Simulation summary

- monoclinic arsenic sulfoiodide in C2/m: LDA heat of formation -0.4 eV atom⁻¹
- hexagonal MoIr₃ in P6₃/mmc, (112̄0)-plane biaxial strain: +2.4%: HSE06 average volume per atom 15 Å^3/atom [expt.: unstrained MoIr3 (P63/mmc): volume 14.29 Å³/atom (diffraction)]
- orthorhombic Na₃Sr₂CaAsSb₂ in Amm2: HSE06 computed energy band gap 1.7 eV
- Ga3PSb2 in P3m1, at 2 GPa: SevenNet-l3i5 (machine-learned potential) average volume per atom 25 Å^3/atom